DFT results

When octafluoronaphthalene (C10F8) (+2.4% uniaxial strain along [010]) is calculated with rev-vdW-DF2, the calculated band-gap energy is 2.99 eV. When C2Cl4N3P (Cmcm) (-1.5% biaxial strain in the (010) plane) is calculated with HISS, the calculated band-gap energy is 5.46 eV. When TiMo5 (P-3m1) is calculated with AM05, the calculated band-gap energy is 0.00 eV. When Nb2CuCS2 (P3m1) is calculated with HSE06, the calculated band-gap energy is 0.00 eV. When RuCo2NiAl2 (P3m1) (at 5 GPa) is calculated with HSE06, the calculated band-gap energy is 0.00 eV. When Mn3Fe2Co2 (R3m) is calculated with PBEsol, the calculated band-gap energy is 0.00 eV. When C18H8N4O2 (P21/c) (at 4 GPa) is calculated with rVV10, the calculated band-gap energy is 0.95 eV. When BaAuSn3 (I4mm) (-3% biaxial strain in the (001) plane) is calculated with HSE06, the calculated band-gap energy is 0.00 eV. When Ti2WP2 (P4/mbm) (on the lattice of Ti2WB2) is calculated with rev-vdW-DF2, the calculated band-gap energy is 0.00 eV. We ran rev-vdW-DF2 on Cu2Ni3Sn2 (C2/m) (at 6 GPa) and found that its calculated band-gap energy is 0.00 eV. When ScTi4Ga5 (P4/mmm) is calculated with r2SCAN, the calculated band-gap energy is 0.00 eV. When BaSrHgSn (F-43m) is calculated with HSE06, the calculated band-gap energy is 0.40 eV. We ran B1WC on KTlInF7 (Immm) (Imm2 order with 100% unlike pairs) and found that its calculated band-gap energy is 4.31 eV. When BaLi4Sb2 (R-3m) is calculated with HSE06, the calculated band-gap energy is 1.01 eV. We ran PBEsol on TiTa2C (Cmmm) and found that its calculated band-gap energy is 0.00 eV. When Zr3Ta3Si4 (Amm2) is calculated with optB88-vdW, the calculated band-gap energy is 0.00 eV. Measurements on LaLuO3 (Pnma) find an optical gap of 5.6 eV (at an unstated temperature, on a single crystal). When perovskite LaLuO3 (-3.6% biaxial strain in the (100) plane) is calculated with HSE06@PBE (remark: doubtful: a single step from semilocal orbitals may not be sound here), the calculated band-gap energy is 7.16 eV. We ran r2SCAN+SOC on Lu2Pt2In (P4/mbm) and found that its calculated band-gap energy is 0.00 eV. We ran B3LYP on C2I6Se (P21/m) (at 3 GPa) (remark: doubtful) and found that its calculated band-gap energy is 0.73 eV. When Mg3Hg2SeTe4 (R3m) (+2% biaxial strain in the (0001) plane, other dimensions held) is calculated with TASK, the calculated band-gap energy is 1.07 eV. When high-temperature La2WO6 is calculated with PBEsol, the calculated band-gap energy is 2.89 eV. When La2YScO6 (P21/c) (+0.8% biaxial strain in the (001) plane) is calculated with PBEsol, the calculated band-gap energy is 4.12 eV. In experiments on unstrained SrCu2GeS4 (trigonal), the band gap is 2.8 eV. We ran HSE06 on SrCu2GeS4 (P3221) (+3% uniaxial strain along [11-20]) and found that its calculated band-gap energy is 2.47 eV. When ScYAl2O6 (P-3m1) is calculated with GW (G0W0 from PBE), the calculated band-gap energy is 5.81 eV.